Calculated properties

At the DFT-r2SCAN level, W3MoO12 (space group I4mm) (at 4 GPa) shows a volume of 13.7 Å³/atom. According to LDA+SOC, rock-salt tin monosulfide (space group Fm-3m, #225) has a calculated band gap of 0.21 eV. As measured, SnS (orthorhombic (GeS-type, Pnma)) has a band gap of 1.16 eV (single crystal, 20 K, x-polarised optical absorption). According to DFT (LDA), MnFe5Se6 (space group P-3m1, #164) (-1.2% biaxial strain parallel to (0001)) has a lattice constant a of 3.442 Å, a lattice constant c of 15.69 Å, a density of 8.338 g/cm³, a mean distance to the nearest neighbour of 2.368 Å, a shortest distance from Se to its first shell of neighbours of 2.350 Å and a longest distance from Se to its first shell of neighbours of 2.456 Å. At the HSE06@PBE level, thortveitite-type In2Ge2O7 (space group C2/m) (-2% uniaxial strain along [010]) shows a calculated smallest direct gap of 3.810 eV. Experimentally, unstrained In2Ge2O7 (C2/m) has a band gap of 4.43 eV. According to DFT-PBEsol, ScInAlN3 (space group P3m1, #156) ((0001) in-plane biaxial strain of +2%, no out-of-plane cell relaxation) has a mean distance to the nearest neighbour of 2.201 Å, a shortest distance from Sc to its first shell of neighbours of 2.233 Å and a longest distance from Sc to its first shell of neighbours of 2.244 Å. According to DFT-PBE, niobium oxide arsenate (space group P4/nmm, #129) (uniaxially strained by -1% along [110]) has a volume of 13.5 Å³/atom. At the PET-OMAD-S (machine-learned potential) level, Ag2PbPBr (space group Cmmm, #65) (remark: without LO-TO splitting) shows a highest zone-center phonon of 309 cm-1. According to PET-OMAD-S (machine-learned potential), TiMo7 (space group P2/m, #10) has a bulk modulus of 238 GPa. At the EAM (force field) level, bcc titanium shows a volume of 17.8 Å³/atom. When it is measured, the volume is 17.68 Å³/atom (298 K, diffraction). According to DFT-r2SCAN, NaPt3Al (space group P6/mmm, #191) has a lattice constant a of 5.463 Å, a lattice constant c of 6.620 Å, a density of 12.33 g/cm³ and a mean distance to the nearest neighbour of 2.603 Å. At the r²SCAN+rVV10 level, BiIn3Se2Te4 (space group R3m, #160) shows a density of states within about 0.2 eV of the Fermi level of 0.188 states/eV per atom. According to DFT-PBE, W2MoReSe8 (space group P3m1, #156) (P = 4 GPa) has a magnetic moment of 0.00 μB/atom. At the DFT-PBEsol level, TiCrC2 (space group R-3m, #166) (+1.6% biaxial strain parallel to (0001)) shows a density of states within about 0.2 eV of the Fermi level of 0.559 states/eV per atom, a mean Fermi velocity of 2.654 10⁵ m/s, an energy relative to the unstrained cell of 8.773 meV/atom and a mean in-plane stress, positive in tension of 9.533 GPa. According to PET-OMat-S (machine-learned potential), TiPtSi2 (space group Pmmm, #47) (uniaxially strained by -2.4% along [010]) has an energy relative to the unstrained cell of 0.830 meV/atom and a uniaxial stress, positive in tension of -0.422 GPa. According to DFT-r2SCAN, CoZr3O4F6 (space group Fm-3m, #225) has a largest spin moment on one atom of 2.760 μB. According to revTPSS, β′-TaRu (+2% biaxial strain parallel to (110)) has a volume of 15.8 Å³/atom. As measured, unstrained TaRu (P4/mmm) has a volume of 15.79 Å³/atom (diffraction).